DFT results

intermetallic LuIn3 (space group Pm-3m, #221)
functional: PBE+SOC
remark: doubtful
average Fermi velocity: 7.029 10⁵ m/s

ordered Ge0.5Si0.5C (space group P3m1, #156), +1.2% equibiaxial strain in (11-20)
functional: DFT-PBEsol
average in-plane normal stress (+ tensile, − compressive): 5.895 GPa

chalcopyrite beryllium silicon nitride, uniaxial strain ε = -1.2% along [001]
functional: DFT-PBE
average transverse strain: 0.370 %

zirconium platinum selenide ZrPtSe4 (space group P-3m1, #164)
functional: PBE+D3(BJ)
density of states within about 0.2 eV of the Fermi energy: 0.175 states/eV per atom
ħω_p (directional average): 1.565 eV
Drude plasma frequency for light polarized in the basal plane: 1.654 eV
ωp ∥ c: 1.371 eV
direction-averaged ρλ: 67.41 10⁻¹⁶ Ω m²
ρ0λ within the basal plane: 57.04 10⁻¹⁶ Ω m²

Cu4ICl3 (space group P-43m)
functional: GFN1-xTB (tight binding)
average electron effective mass: 0.34 m_e

MoSSe, 2D form, in-plane strain: +4.8%, biaxial
functional: revPBE
remark: without LO-TO splitting
highest phonon wavenumber at q = 0 (without LO–TO splitting): 397 cm⁻¹

calcium lead zirconium oxide Ca2PbZrO6 (space group Fm-3m, #225)
functional: HSE06@PBE
computed energy gap: 4.6 eV

WMo2ReSe8 (space group P-6m2), +2% biaxial strain in the (0001) plane
functional: PBE+D3(BJ)
magnetic moment: 0.0 μB per atom

elpasolite-type InAgCs2F6, +3% [001] uniaxial strain, lateral dimensions fixed
functional: MACE-MPA-0 (machine-learned potential)
strain-induced change in total energy: 1.984 meV per atom
uniaxial stress (tension positive): 0.990 GPa

strontium magnesium arsenide SrMg2As2 (space group P-3m1, #164)
functional: HSE06@PBE
computed energy gap: 2.0 eV

ordered GaP0.125As0.75Sb0.125 (space group Pmm2, #25), +2% equibiaxial strain in (001)
functional: GFN1-xTB (tight binding)
strain-induced change in total energy: 4.599 meV per atom
average in-plane normal stress (+ tensile, − compressive): 1.488 GPa

WSSe (space group Cm, #8)
functional: GFN1-xTB (tight binding)
orientationally averaged effective hole mass (harmonic average): 0.755 m_e

thallium lead telluride Tl4PbTe3 (space group I4/mcm, #140), +0.75% equibiaxial strain in (001)
functional: DFT-PBEsol
V/N: 31 Å^3/atom
measured: unstrained Tl4PbTe3 (I4/mcm): volume 31.96 Å³/atom (diffraction)

InNbO4 (indium orthoniobate) (space group I-4m2, #119), at 15 GPa
functional: DFT-PBE
remark: doubtful: it includes the strain energy of another functional's geometry
enthalpy relative to the Cmmm phase: 143.7 meV per atom

tungsten arsenide WAs (space group I41md, #109)
functional: DFT-PBEsol
density of states within about 0.2 eV of the Fermi energy: 0.627 states/eV per atom
average Fermi velocity: 4.126 10⁵ m/s

SnMgO2 (space group P4mm), at 4 GPa
functional: HSE06@PBE
computed minimum direct energy gap: 2.236 eV